At the HSE06 level, YGa3 in I4/mmm shows an electronic DOS in a window of about ±0.4 eV centered on the Fermi energy of 0.403 states/eV per atom.
According to OFR2, C₇H₇N₅O₂S in P1̄, triclinic (at 6 GPa) has a calculated VBM–CBM gap of 3.37 eV.
According to PBEsol, Zr₈Fe₂InGa₅ in I4/mmm, tetragonal has a V/N of 17.9 Å3/atom.
According to SCAN+rVV10, NbFeIrNi in Pmmm, orthorhombic (-3% biaxial strain in the (001) plane) has a net spin moment of 0.40 μ_B/atom.
At the mTASK level, CoAg₂Cu₂ in I4/mmm, tetragonal (+1% biaxial strain in the (001) plane) shows a net spin moment of 0.38 μ_B/atom.
According to HSE12, Cd2Ga2Sn3 in C2/c (P-1 order with 75% unlike pairs) (remark: doubtful: it includes the strain energy of another functional's geometry) has an E − E(P1̄ order, 50% unlike pairs) of -0.429 meV atom⁻¹.
At the LMBJ level, SrPbSn2O6 in P4/nbm shows an electron effective mass of 0.46 mₑ.
At the PBEsol level, Fe₂Sn in P3̄m1, trigonal shows a V/N of 13.7 Å3/atom. When Fe2Sn (P63/mmc) is measured, the volume is 13.45 Å³/atom (diffraction).
According to PBEsol, Ti₃IrCo₂ in P3̄m1, trigonal (+2% uniaxial strain along [1-100]) has an electronic DOS in a window of about ±0.4 eV centered on the Fermi energy of 1.013 states/eV per atom, a spin polarisation near the Fermi level of 9.81 %, a largest local magnetic moment (spin contribution) of 1.144 μB, a ΔE vs. the undeformed cell of 3.003 meV atom⁻¹ and a longitudinal stress in uniaxial tension (+) or compression (−) of 3.578 GPa.
According to LDA, Cs₄Ca₂Cl₄IBr₃ in Amm2, orthorhombic has an electron effective mass of 0.35 mₑ.
At the HSE06 level, Cs2Cu2ZrTe4 in C2 shows a calculated VBM–CBM gap of 0.36 eV.
At the r2SCAN level, WO₃ (tungstia) in P4/nmm, tetragonal (+2.25% shear strain between [100] and [001]) (remark: doubtful) shows a hole effective mass (harmonic mean over directions) of 1.616 mₑ.
According to DD-r2SCANH, Sr₃Ga₃Ge₂TaO₁₄ in P321, trigonal has a calculated Eg^dir of 7.043 eV.
According to r2SCAN, Ga₂CrTeO₈ in Cmmm, orthorhombic (-1.2% biaxial strain in the (001) plane) has a cell length a of 6.208 Å, a b lattice parameter of 6.446 Å, a unit cell dimension c of 6.034 Å, a density of 6.148 g cm⁻³, a mean NN distance of 1.900 Å and a min. Ga–1NN distance of 1.940 Å.
According to r2SCAN, Sc₂Zn in I4/mmm, tetragonal (on the lattice of Sc2Ag) has a reflectivity at 589 nm of 47.93 %, a real refractive index (589 nm) of 2.180, an extinction coefficient k at 589 nm of 2.576, a real refractive index (193 nm) of 1.421 and an extinction coefficient k at 193 nm of 2.447.
According to HSEsol, WCr10 in C2/m (+0.5% biaxial strain in the (010) plane) has a calculated VBM–CBM gap of 0.00 eV.